First-principles data

Ag5Pt in Pmmm by DFT-LDA -> near-Fermi-level density of states (DOS, window half-width ≈ 0.4 eV) 0.330 states/eV per atom
Ca2Rh3Mg in R-3m by BEEF-vdW (remark: doubtful: the average over energy may be far from the value at the Fermi level itself, and can even change the other way) -> near-Fermi-level density of states (DOS, window half-width ≈ 0.4 eV) 0.935 states/eV per atom
Ta5WN6 in P-6 by r2SCAN meta-GGA -> near-Fermi-level density of states (DOS, window half-width ≈ 0.4 eV) 0.264 states/eV per atom
InAl6Sb3As4 in C2/m, at 4 GPa by HSEsol -> near-Fermi-level density of states (DOS, window half-width ≈ 0.4 eV) 0.268 states/eV per atom
InHfIr2 in I4/mmm by r2SCAN meta-GGA -> near-Fermi-level density of states (DOS, window half-width ≈ 0.4 eV) 0.223 states/eV per atom, highest Gamma-point phonon wavenumber of the calculated cell 187.2 1/cm
Ba3Mg3Pd3Zn2Cd in Cm by AM05 -> near-Fermi-level density of states (DOS, window half-width ≈ 0.4 eV) 0.559 states/eV per atom
La3YC8 in Immm by vdW-DF2 -> near-Fermi-level density of states (DOS, window half-width ≈ 0.4 eV) 0.344 states/eV per atom
Cu5Ge in P2/m by r2SCAN meta-GGA -> near-Fermi-level density of states (DOS, window half-width ≈ 0.4 eV) 0.298 states/eV per atom
Hf2Nb4CN5 in P3m1 by vdW-DF-cx -> near-Fermi-level density of states (DOS, window half-width ≈ 0.4 eV) 0.380 states/eV per atom
Pd4Pt4Ag in I4/mmm by rev-vdW-DF2 -> near-Fermi-level density of states (DOS, window half-width ≈ 0.4 eV) 1.452 states/eV per atom
In2NSb in P3m1, keeping the In2NAs lattice by r²SCAN+SOC -> near-Fermi-level density of states (DOS, window half-width ≈ 0.4 eV) 0.237 states/eV per atom
HfTi3Ir4 in Imm2 by DFT (PBEsol) -> near-Fermi-level density of states (DOS, window half-width ≈ 0.4 eV) 0.751 states/eV per atom, Voigt–Reuss–Hill shear modulus 74.98 GPa, aggregate Young's modulus Y (VRH) 203.4 GPa, highest Gamma-point phonon wavenumber of the calculated cell 279.5 1/cm, energy relative to the composition-weighted average of TiIr and HfIr in their Cmmm forms 26.62 meV/atom, Poisson's ratio (Voigt–Reuss–Hill average) 0.356
HfSc3Ta4Ga4 in I4mm, -1.5% uniaxial strain along [100] by mBEEF -> near-Fermi-level density of states (DOS, window half-width ≈ 0.4 eV) 0.723 states/eV per atom
NiCu2 in Cmcm, keeping the TiCu2 lattice by HSE06 hybrid DFT -> near-Fermi-level density of states (DOS, window half-width ≈ 0.4 eV) 0.346 states/eV per atom, highest Gamma-point phonon wavenumber of the calculated cell 167.7 1/cm
HfNb3Ru2Zn2 in I4mm by DFT (PBEsol) -> near-Fermi-level density of states (DOS, window half-width ≈ 0.4 eV) 0.783 states/eV per atom, Voigt–Reuss–Hill shear modulus 70.09 GPa, aggregate Young's modulus Y (VRH) 186.0 GPa, highest Gamma-point phonon wavenumber of the calculated cell 226.7 1/cm, Poisson's ratio (Voigt–Reuss–Hill average) 0.327, polycrystalline longitudinal sound velocity 5.159 km/s
cubic LaFeO3 in Pm-3m by DFT-LDA -> near-Fermi-level density of states (DOS, window half-width ≈ 0.4 eV) 0.557 states/eV per atom, spin polarization around the Fermi energy -64.26 %, largest local magnetic moment (spin contribution) 2.466 Bohr magnetons; vs measured: LaFeO3 (orthorhombic perovskite, Pnma): ordered moment = 4.6 μB (for Fe)
Eu3CaMg2 in P4/mmm by r2SCAN meta-GGA -> near-Fermi-level density of states (DOS, window half-width ≈ 0.4 eV) 2.381 states/eV per atom, spin polarization around the Fermi energy 63.46 %, largest local magnetic moment (spin contribution) 7.136 Bohr magnetons
HfVN2 in P-6 by r2SCAN meta-GGA -> near-Fermi-level density of states (DOS, window half-width ≈ 0.4 eV) 0.638 states/eV per atom
ordered ReS1.2Se0.8 in Cm by MGGAC -> near-Fermi-level density of states (DOS, window half-width ≈ 0.4 eV) 0.327 states/eV per atom
Ca2AlF8 in C2/m, +4.5% [100]/[010] shear strain by r²SCAN+D3(BJ) -> near-Fermi-level density of states (DOS, window half-width ≈ 0.4 eV) 1.049 states/eV per atom, total energy per atom referenced to zero strain 1.252 meV/atom, shear stress σs 0.721 GPa
CoIrPt4 in C2/m by HSE06 hybrid DFT -> near-Fermi-level density of states (DOS, window half-width ≈ 0.4 eV) 0.582 states/eV per atom, spin polarization around the Fermi energy 7.53 %, largest local magnetic moment (spin contribution) 2.509 Bohr magnetons
Cd3Hg3S2Se4 in P-3m1, keeping the Cd3Sn3S2Se4 lattice by HSE06 hybrid DFT -> near-Fermi-level density of states (DOS, window half-width ≈ 0.4 eV) 0.271 states/eV per atom
TaW2B6 in R-3m by r2SCAN meta-GGA -> near-Fermi-level density of states (DOS, window half-width ≈ 0.4 eV) 0.306 states/eV per atom, highest Gamma-point phonon wavenumber of the calculated cell 899.8 1/cm
Mo2RhAl9 in P312 by r²SCAN+SOC -> near-Fermi-level density of states (DOS, window half-width ≈ 0.4 eV) 0.326 states/eV per atom